Computed values

Within GGA-PBEsol, hexagonal TiSn [No. 191] is found to have a volume of 22 Å³ per atom.

tetragonal Pb₅SSe₃Te [No. 107] (ε_[001] = -2.25%, uniaxial) was studied in GFN1-xTB (tight binding), where its volume equals 27 Å³ per atom.

trigonal SnSiC [No. 164] (ε_[1-100] = -1.5%, uniaxial) was studied in SOGGA, where its volume equals 17 Å³ per atom.

Within HSE06 hybrid DFT, GeSi6C [R3m] (at 5 GPa) is found to have a volume of 17 Å³ per atom.

Within GGA-PBEsol, triclinic MgZn₃CdTe₅ [No. 1] is found to have a volume of 30 Å³ per atom.

trigonal RbK₃Na₂Sb₂ [No. 156] was studied in r2SCAN meta-GGA, where its volume equals 39 Å³ per atom.

As measured, unstrained Bi (R-3m) has a volume of 34.99 Å³/atom (4 K, diffraction). rhombohedral bismuth ((11-20) biaxial strain, ε = +0.8%) was studied in HSE06 hybrid DFT, where its volume equals 36 Å³ per atom.

orthorhombic Mn₂B₂Si [No. 65] was studied in PET-OMat-S (machine-learned potential), where its volume equals 9 Å³ per atom.

orthorhombic HfPt₅ [No. 65] was studied in r2SCAN meta-GGA, where its volume equals 16 Å³ per atom.

Within GGA-PBEsol, monoclinic In₃GaP₃As [No. 6] is found to have a volume of 25 Å³ per atom.

Within GGA-PBEsol, orthorhombic Sr₂CoO₃ [No. 71] is found to have a volume of 14 Å³ per atom.

Within r2SCAN meta-GGA, monoclinic Mg₄ZnCdO₆ [No. 12] is found to have a volume of 10 Å³ per atom.

Within HSE06 hybrid DFT, orthorhombic MgMn₂Au₂Sn [No. 44] (remark: not the ground state; doubtful: it relaxed to a cell whose proportions differ from the given one's by over 8%) is found to have a volume of 20 Å³ per atom.

Within MACE-MPA-0 (machine-learned potential), tetragonal Ga₃B₄P₇ [No. 119] (under 6 GPa pressure) is found to have a volume of 14 Å³ per atom.

hexagonal ScAgGa [No. 187] (ε_[1-100] = -0.75%, uniaxial) was studied in r2SCAN meta-GGA, where its volume equals 18 Å³ per atom.

Within OFR2, ScTiAuGa [P4mm] is found to have a volume of 17 Å³ per atom.

trigonal VMo₂S₅Se [No. 156] was studied in rVV10, where its volume equals 19 Å³ per atom.

triclinic Al₃GaO₄ [No. 1] (ε_[001] = -1.2%, uniaxial) was studied in PET-MAD-S 1.6 (machine-learned potential), where its volume equals 15 Å³ per atom.

cubic FeSi (iron monosilicide) [No. 221] (under 6 GPa pressure) was studied in HSE03, where its volume equals 10 Å³ per atom.

Within r2SCAN meta-GGA, delafossite RhPdO₂ (ε_[11-20] = -1%, uniaxial) is found to have a volume of 12 Å³ per atom.

Within r2SCAN meta-GGA, monoclinic InAl₂GaAs₂Sb₂ [No. 6] ((010) biaxial strain, ε = -0.75%) is found to have a volume of 27 Å³ per atom.

Within rSCAN, HfTaNbAu [F-43m] is found to have a volume of 18 Å³ per atom.

Experimentally, CdCO3 (R-3c) at ambient pressure has a volume of 11.39 Å³/atom (diffraction). otavite (cadmium carbonate) [No. 167] (under 3 GPa pressure) was studied in DFT-LDA, where its volume equals 11 Å³ per atom.

In experiments on HgTe (F-43m), the volume is 33.50 Å³/atom (diffraction). Within Stillinger-Weber (force field), tetragonal HgTe (mercury telluride) [No. 136] is found to have a volume of 36 Å³ per atom.

monoclinic Cu₂CdSnSeS₃ [No. 8] was studied in r2SCAN+D3(BJ)+SOC, where its volume equals 22 Å³ per atom.

monoclinic Sc₄TiO₈ [No. 12] ((010) biaxial strain, ε = -1.5%) was studied in MACE-MPA-0 (machine-learned potential), where its volume equals 12 Å³ per atom.

Within r2SCAN+D3(BJ), Zn2SSe [I-42d] is found to have a volume of 21 Å³ per atom.

tetragonal LaPdGe₂Si [No. 107] was studied in HISS, where its volume equals 19 Å³ per atom.

cubic PtGaSi [No. 216] was studied in r2SCAN meta-GGA, where its volume equals 17 Å³ per atom.

When LaCuS2 (P21/c) is measured, the volume is 20.70 Å³/atom (diffraction). trigonal LaCuS₂ [No. 156] was studied in HSE06 hybrid DFT, where its volume equals 23 Å³ per atom.

Within DFT-LDA, Cu2CdSnSe2S2 [Fmm2] is found to have a volume of 22 Å³ per atom.

Within HISS+SOC, monoclinic AgHg₂InS₄ [No. 8] is found to have a volume of 25 Å³ per atom.